| Crystal | Symmetry | System | Theory | Remark | Result | measured |
|---|---|---|---|---|---|---|
| rhombohedral antimony telluride | R-3m, no. 166 | -0.75% uniaxial strain along [11-20] | DFT-LDA | - | E(ε) − E(0) 0.302 meV atom⁻¹; σ (uniaxial, tension positive) -0.410 GPa | - |
| orthorhombic O6 Pb1 Sr1 Zr2 | Pmm2, no. 25 | on the lattice of CaPbZr2O6 | GGA-PBE | - | mean distance to the closest neighbouring atom 2.143 Å; average distance from the Sr site to its 4 nearest neighbors 2.673 Å | - |
| L12 ScIr3 | - | - | revPBE | - | cell volume per atom 15.5 A^3/atom | - |
| Ba2ZrTiO6 | P4/mmm | -2% uniaxial strain along [110] | rigid-ion Morse (force field) | - | E(ε) − E(0) 3.861 meV atom⁻¹; σ (uniaxial, tension positive) -4.634 GPa | - |
| tetragonal O6 Ru1 Sn1 Sr2 | I4/m, no. 87 | - | HSE03 | not the ground state | largest atomic spin magnetic moment 1.202 μ_B | - |
| hexagonal B6 Mo2 Ta1 | P6/mmm, no. 191 | +4.5% shear strain between [11-20] and [1-100] | PET-OMAD-S (machine-learned potential) | - | E(ε) − E(0) 12.14 meV atom⁻¹; shearing stress (τ) 9.899 GPa | - |
| hexagonal actinium bromide | P63/m, no. 176 | - | GGA-PBEsol | - | lowest zone-center optical phonon frequency (negative if imaginary) 57.73 cm-1; direction-averaged optical dielectric constant 4.139; long-wavelength index of refraction (isotropic average) 2.034; optical anisotropy Δn (ne − no) 0.081 | - |
| fcc scandium | - | - | GGA-PBEsol | - | D_calc 3.167 g/cc; mean distance to the closest neighbouring atom 3.218 Å; unit-cell edge length a 4.551 Å; average distance from the Sc site to its 12 nearest neighbors 3.218 Å | a = 4.541 Å (diffraction); Sc (P63/mmc): density 3 g/cm³ (298 K) |